Calculated properties

Q: What does PBE give for Ta3NbO10 (space group Pm) (at 10 GPa)?
A: The calculated band gap is 2.07 eV.

Q: What does GFN1-xTB (tight binding) give for CaF2-type CoSi2 ((110) in-plane biaxial strain of -2.25%)?
A: The energy relative to the unstrained cell is 11.06 meV/atom and the mean in-plane stress, positive in tension is -6.355 GPa.

Task: estimate the r2SCAN result for WSe3 (space group #191) (external pressure of 8 GPa).
Answer: volume 29.0 Å³ per atom

Q: What does PET-OMat-S+D3(BJ) (machine-learned potential) give for a freestanding sheet of Mg2H2O3 (biaxial strain ε∥ = +3%)?
A: The energy relative to the unstrained cell is 11.62 meV/atom and the mean in-plane stress, positive in tension is 4.840 N/m.

Q: What does MACE-MPA-0+D3(BJ) (machine-learned potential) give for ZnSn3O4 (space group #25) ((001) in-plane biaxial strain of -0.75%)?
A: The energy relative to the unstrained cell is 0.896 meV/atom and the mean in-plane stress, positive in tension is -1.066 GPa.

Task: estimate the PBE result for ZrSi2N4 (space group #6) (uniaxially strained by -3.6% along [010], zero transverse strain).
Answer: mean distance to the nearest neighbour 1.790 Å, shortest distance from Zr to its first shell of neighbours 1.944 Å and longest distance from Zr to its first shell of neighbours 2.117 Å

Q: What does PET-OMat-S (machine-learned potential) give for GeSi4C4Sn (space group #44)?
A: The shear modulus (Hill average) is 91.19 GPa and the Young's modulus (Hill average) is 226.7 GPa.

As measured, Si3N4 (P63/m) has an electronic permittivity of 4.
Q: What does RPBE give for beta-Si3N4 (space group P63/m)?
A: The mean electronic relative permittivity is 4.223.

Task: estimate the r2SCAN+D3(BJ) result for Mo3WS2Se6 (space group #8) ((100) in-plane biaxial strain of -1.5%).
Answer: hole mass (harmonic mean over directions) 1.035 m_e, energy relative to the unstrained cell 7.084 meV/atom and mean in-plane stress, positive in tension -3.874 GPa

Task: estimate the PBE result for SnGeS3Se (space group #46) ((001) biaxial strain, ε∥ = +3%, ε⊥ = 0).
Answer: calculated band gap 0.00 eV

Q: What does PBEsol give for Au2In6Sn (space group P-3m1)?
A: The volume is 25.3 Å³ per atom.

Task: estimate the PBEsol result for CuOsZr2 (space group #123) (uniaxially strained by +1.6% along [110], zero transverse strain) (remark: doubtful: the differences between the cells may be largely numerical noise or rounding).
Answer: density of states within about 0.2 eV of the Fermi level 0.815 states/eV per atom and mean Fermi velocity 3.252 10⁵ m/s

Q: What does HSE06 give for Sr2PH (space group #156)?
A: The calculated band gap is 2.26 eV.

Task: estimate the WC result for NaTlZn2F6 (space group Pmm2).
Answer: volume 13.3 Å³ per atom

Q: What does RPBE give for Ge2Si5C5 (space group #8) (remark: doubtful: it includes the strain energy of another functional's geometry)?
A: The energy of formation is 0.58 eV per atom.

Q: What does PBE give for SnTiO4 (space group #4)?
A: The density is 2.657 g/cm³, the mean distance to the nearest neighbour is 1.860 Å, the lattice constant a is 5.985 Å, the lattice constant b is 5.820 Å, the lattice constant c is 8.276 Å and the β of the conventional cell is 91.23 °.

Task: estimate the PW91 result for PtGe3Se2Te2 (space group #12).
Answer: calculated band gap 0.00 eV

Task: estimate the MACE-MPA-0 (machine-learned potential) result for SnPbBa2O6 (space group #123) (remark: without LO-TO splitting).
Answer: top optical phonon 608 cm⁻¹

Task: estimate the PET-MAD-S 1.6 (machine-learned potential) result for Al5AgS8 (space group #216).
Answer: volume 18.5 Å³ per atom

Task: estimate the AM05 result for Al2PtTi (space group #225) (uniaxial [110] strain of -0.5%).
Answer: density of states within about 0.2 eV of the Fermi level 0.845 states/eV per atom, mean Fermi velocity 2.473 10⁵ m/s, spin polarisation near the Fermi level 45.93 % and largest spin moment on one atom 1.277 μB

Q: What does PBEsol give for WNbTa2S8 (space group #2)?
A: The density of states within about 0.4 eV of the Fermi level is 0.530 states/eV per atom.

Task: estimate the optB88-vdW result for MoTiS4 (space group #187) (external pressure of 4 GPa).
Answer: density of states at the Fermi level 0.301 states/eV per atom

Q: What does vdW-DF-cx give for CrFePtPd (space group Pmm2) (+1.12% shear strain between [001] and [010])?
A: The net moment is 0.00 μB per atom.

Task: estimate the PBE0@PBE result for Mg2STe (space group #156) ((11-20) biaxial strain, ε∥ = +2%, ε⊥ = 0).
Answer: calculated smallest direct gap 2.864 eV

Q: What does HSE06@PBE give for Rb2KCs3Cl3Br3 (space group #35) ((010) in-plane biaxial strain of +1.2%)?
A: The calculated band gap is 5.28 eV.

Experimentally, NiSi (Pnma) has a volume of 12.09 Å³/atom (diffraction).
Q: What does CHGNet 0.3.0 (machine-learned potential) give for MnP-type NiSi (space group Pnma) (remark: doubtful: it relaxed to a cell whose proportions differ from the given one's by over 8%)?
A: The volume is 12.2 Å³ per atom.

Task: estimate the GFN1-xTB (tight binding) result for corundum-type Ga2O3 ((0001) in-plane biaxial strain of +2%).
Answer: energy relative to the unstrained cell 7.469 meV/atom and mean in-plane stress, positive in tension 5.564 GPa

Q: What does PBE give for Ti4Fe4Si7 (space group #139)?
A: The net moment is 0.12 μB per atom.

Experiment gives CaH2 (Pnma) at ambient pressure a volume of 11.98 Å³/atom (diffraction).
Task: estimate the PBE result for CaH2 (space group #129) (external pressure of 16 GPa).
Answer: volume 9.6 Å³ per atom

Q: What does optB86b-vdW give for InAg3O2 (space group R-3m) (at 7.5 GPa)?
A: The density of states within about 0.2 eV of the Fermi level is 0.185 states/eV per atom.

Task: estimate the PBE result for TaAlO4 (space group #36) (uniaxial [001] strain of +1.5%).
Answer: longest distance from O to its first shell of neighbours 2.010 Å and mean transverse strain -0.326 %

Q: What does LDA give for VWS2Te2 (space group #156)?
A: The calculated band gap is 0.00 eV.